Simulation summary

Crystal & Space group & Case & Theory & Remark & Result & experiment \\
\hline
3R-ScAgO$_{2}$ & - & - & HSE06 & - & volume 13.8 Å³/atom & - \\
GaCr$_{3}$Mn$_{2}$S$_{8}$ & R$\bar{3}$m, #166 & - & r2SCAN & not the ground state & bulk modulus 90 GPa & - \\
InMoMg$_{2}$O$_{6}$ & R3, #146 & -1% (0001) biaxial strain & MS1 & - & magnetic moment 0.10 μB/atom & - \\
K2PdSe2 & Cmc21 & - & HISS & - & computed band gap 2.43 eV & - \\
ordered W$_{0.25}$Mo$_{0.75}$S$_{0.5}$Te$_{1.5}$ & Imm2, #44 & +0.5% (010) biaxial strain & rev-vdW-DF2 & - & computed smallest direct gap 0.606 eV & - \\
Bi4Se7S & Cm & -2.4% uniaxial strain along [010], other dimensions held & HSE06+D3(BJ) & - & computed smallest direct gap 1.321 eV & - \\
Mo4Cu3 & Fmmm & on the lattice of Mo4Ag3 & HSE06 & - & computed band gap 0.00 eV & - \\
hexagonal-diamond germanium & P6$_{3}$/mmc, #194 & strained +3% in shear between [0001] and [1$\bar{1}$00] & LDA & - & energy relative to the unstrained cell 2.478 meV/atom; shear stress 1.187 GPa & - \\
C$_{9}$H$_{11}$ClN$_{2}$O & P$\bar{1}$, #2 & under an applied pressure of 1.5 GPa & HSE06+D3 & - & volume 9.1 Å³/atom & C9H11ClN2O (P-1) at ambient pressure: volume 10.41 Å³/atom (293 K, diffraction) \\
Ir5Al7 & P3m1 & - & AM05 & doubtful: it includes the strain energy of another functional's geometry & formation energy -0.39 eV/atom & - \\
Cd$_{2}$BeMgTe$_{4}$ & P3m1, #156 & lattice fixed to that of MgBeZn$_{2}$Te$_{4}$ & PBEsol & - & mean distance to the nearest neighbour 2.573 Å; mean distance from the Cd site to its 4 nearest neighbours 2.686 Å & - \\
C18H10Cl2 & P-1 & - & rVV10 & doubtful: the cell isn't fully relaxed & hole mass (harmonic mean over directions) 3.393 m_e & - \\
Y$_{2}$S$_{2}$Se & C2/m, #12 & - & HSE03 & - & computed band gap 2.03 eV & - \\
PrMg$_{6}$Ca & P$\bar{6}$m2, #187 & - & PBEsol & - & spin polarisation near the Fermi level 61.19 %; largest spin moment on one atom 2.154 μB & - \\
ordered LuTa$_{0.5}$Nb$_{0.5}$N$_{2}$O & Pm, #6 & - & MACE-MPA-0 (machine-learned potential) & - & volume 12.9 Å³/atom & - \\
SnCoCuSe$_{4}$ & Imma, #74 & lattice fixed to that of CuCoSnS$_{4}$ & AM05 & - & density of states within about 0.4 eV of the Fermi level 0.318 states/eV per atom & - \\
InNi$_{2}$Pd & P4/mmm, #123 & - & PBEsol & - & volume 13.6 Å³/atom & - \\
InCuMgTe$_{3}$ & Cm, #8 & - & PET-OMat-S+D3(BJ) (machine-learned potential) & - & lowest optical phonon at the zone centre (negative if imaginary) 36.88 cm⁻¹ & - \\
IrMnZrGe & F$\bar{4}$3m, #216 & - & HISS & - & elastic constant C44 126.7 GPa; Poisson's ratio (Hill average) 0.272; longitudinal speed of sound in a polycrystal 5.713 km/s; transverse speed of sound in a polycrystal 3.196 km/s; elastic Debye temperature 432.2 K & - \\
Pu3Al & P4mm & +3.6% biaxial strain in the (001) plane & HSE06 & - & density of states within about 0.4 eV of the Fermi level 0.583 states/eV per atom; largest spin moment on one atom 4.333 μB & - \\
ordered Ba$_{2.5}$Sr$_{1.5}$CaZn & Imm2, #44 & - & PBEsol & - & volume 44.4 Å³/atom & - \\
Ga$_{2}$AlIn$_{3}$P$_{3}$Sb$_{3}$ & P31m, #157 & - & PET-MAD-S 1.6 (machine-learned potential) & - & volume 27.3 Å³/atom & - \\
Ni$_{2}$Ce$_{3}$B$_{2}$N$_{3}$ & I4/mmm, #139 & +1% (001) biaxial strain & PBEsol & - & computed band gap 0.00 eV & - \\
manganese(III) sulfide & R$\bar{3}$c, #167 & - & PBEsol & - & volume 14.4 Å³/atom & - \\